Task: estimate the r2SCAN meta-GGA result for CsHg₄P₂As (space group P4/mmm, tetragonal).
Answer: volume per atom 27 Å³/atom

Task: estimate the HSE06 hybrid DFT result for HfTaCSb (space group P-6m2).
Answer: volume per atom 16 Å³/atom

Task: estimate the PET-OMAD-S+D3(BJ) (machine-learned potential) result for InGa2AlP4 (space group P-42m) (+1% biaxial strain in the (001) plane).
Answer: volume per atom 21 Å³/atom

Task: estimate the r2SCAN meta-GGA result for BaVBiO6 (space group P312).
Answer: volume per atom 16 Å³/atom

Task: estimate the r²SCAN+rVV10 result for B2 AuZn.
Answer: volume per atom 15 Å³/atom
Experimentally, AuZn (Pm-3m) has a volume of 15.58 Å³/atom (diffraction).

Q: What does PBEsol+D3 give for OF2 (space group I41/amd) (at 1 GPa)?
A: The volume per atom is 13 Å³/atom.

Q: What does SevenNet-l3i5 (machine-learned potential) give for NbRuIrCu (space group Pmmm) (remark: doubtful: it relaxed to a cell whose proportions differ from the given one's by over 8%)?
A: The volume per atom is 15 Å³/atom.

Q: What does r2SCAN meta-GGA give for CdGa₄Bi₄S (space group R3m, rhombohedral)?
A: The volume per atom is 31 Å³/atom.

Q: What does r²SCAN+rVV10 give for Mn₂RuGa₃ (space group P4/mmm, tetragonal)?
A: The volume per atom is 14 Å³/atom.

Q: What does PET-OMAD-S (machine-learned potential) give for InGaAl₂SbAs₃ (space group Cm, monoclinic)?
A: The volume per atom is 26 Å³/atom.

Q: What does SevenNet-l3i5 (machine-learned potential) give for Ta₅Mn (space group P4/mmm, tetragonal)?
A: The volume per atom is 17 Å³/atom.

Q: What does DFT (PBEsol) give for Sr₃MgO₄ (space group Cmmm, orthorhombic)?
A: The volume per atom is 15 Å³/atom.

Task: estimate the r2SCAN meta-GGA result for ThO₂ (space group Fm-3m, cubic).
Answer: volume per atom 15 Å³/atom
In experiments on it, the volume is 14.63 Å³/atom (diffraction).

Task: estimate the MACE-MPA-0 (machine-learned potential) result for CaZn3Te4 (space group Pm).
Answer: volume per atom 33 Å³/atom

Task: estimate the DFT-LDA result for RbHS (space group Cmcm) (at 3 GPa, started as Ama2).
Answer: volume per atom 20 Å³/atom

Task: estimate the AM05 result for Rb2CdF4 (space group I4/mmm).
Answer: volume per atom 20 Å³/atom